Sc3FeRu2Si3 [Amm2, #38] was studied in DFT-LDA, where its volume equals 14.4 Å³/atom. Within HSE, RbHS [Cmcm, #63] is found to have a volume of 26.8 Å³/atom. Within SCAN+rVV10, Sc3Ag3TeSe5 [P31m, #157] is found to have a volume of 22.2 Å³/atom. Within GGA-PBEsol, Ta8VCrC8 [P4/m, #83] is found to have a volume of 11.5 Å³/atom. Ga2BN2P [Imm2, #44] was studied in GGA-PBEsol, where its volume equals 11.5 Å³/atom. Within r²SCAN, CaIrIn2 [Cmcm] is found to have a volume of 22.5 Å³/atom. Al9Ni4Pt2 [R3, #146] was studied in EAM (force field), where its volume equals 15.7 Å³/atom. Within rVV10, SiTe [Cmc2_1, #36] is found to have a volume of 29.2 Å³/atom. Within GGA-PBEsol, Zr4CN2O [Cmmm, #65] is found to have a volume of 12.1 Å³/atom. Within GGA-PBEsol, Ag2AlF5 [Immm] is found to have a volume of 12.8 Å³/atom. Within r²SCAN, AuSnSb [Pbca, #61] is found to have a volume of 25.3 Å³/atom. Within HSE, FrK2Au3Bi2 [R-3m] is found to have a volume of 34.7 Å³/atom. Within GGA-PBEsol, Ba4Mg4Al3Ga [I4mm, #107] is found to have a volume of 30.7 Å³/atom. Within DFT-LDA, ZrTeS2 [Pm, #6] is found to have a volume of 22.2 Å³/atom. Within PET-OMAD-S+D3(BJ) (machine-learned potential), Al3BNP3 [Cm] is found to have a volume of 15.1 Å³/atom. Ti3CuZn2 [P4/mmm] was studied in GGA-PBEsol, where its volume equals 14.5 Å³/atom. PbSnSTe [P21/m] was studied in HSE, where its volume equals 29.7 Å³/atom. Within r²SCAN, Ca4N2BrI [R-3m, #166] is found to have a volume of 21.6 Å³/atom. Within MS-B86bl, Sc6RuSe2 [P-62m, #189] is found to have a volume of 20.5 Å³/atom. Within PET-OMat-S (machine-learned potential), SmTl [Pm-3m] is found to have a volume of 28.8 Å³/atom. In experiments on SmTl (Pm-3m), the volume is 28.09 Å³/atom (diffraction). LaY3Au2 [P4/mmm, #123] was studied in r²SCAN, where its volume equals 27.4 Å³/atom. In5CP2N2 [C2/m] was studied in r²SCAN, where its volume equals 16.2 Å³/atom. Ba8SiGeBr8 [P-1, #2] was studied in GGA-PBEsol, where its volume equals 42.0 Å³/atom. Within r²SCAN, InAlTe3 [P2_1/c, #14] is found to have a volume of 35.0 Å³/atom.